When Mg2Si2PSbAs2 in C2 is calculated with DFT (LDA), the formation energy is -0.24 eV/atom.
When unstrained Bi2Te2Se (tetradymite, rhombohedral, R-3m) is measured, the band gap is 0.26 eV (powder, 300 K, diffuse reflectance FT-IR). We ran GW (G0W0@r2SCAN) on tetradymite-type Bi2Te2Se in R-3m (+3% uniaxial strain along [1-100], other dimensions held) and found that its theoretical band gap is 0.60 eV.
We ran DFT (LDA) on W2TaMo3 in Cmm2, no. 35 and found that its density of states within about 0.2 eV of the Fermi level is 0.479 states/eV per atom.
We ran DFT-PBEsol on Sr3Ti2ZrO9 in P-3m1, no. 164 (+1.2% isotropic strain within the (0001) plane) (remark: without LO-TO splitting) and found that its highest zone-center phonon frequency is 825 cm-1.
We ran DFT-HSE06 on Cd2Zn2S3Se in R3m, no. 160 and found that its theoretical smallest direct gap is 2.203 eV.
We ran DFT-r2SCAN on Ti3N in R-3c, no. 167 and found that its lattice constant a is 5.132 Å, its lattice constant c is 14.48 Å, its density is 4.754 g/cm³ and its mean distance to the nearest neighbour is 2.067 Å.
We ran DFT-HSE06 on Hf3Ru2Cu in P4/mmm, no. 123 (remark: doubtful: it includes the strain energy of another functional's geometry) and found that its formation energy is -0.68 eV/atom.
When SrCu3Ag2 in Imm2, no. 44 is calculated with WC, the formation energy is 0.08 eV/atom.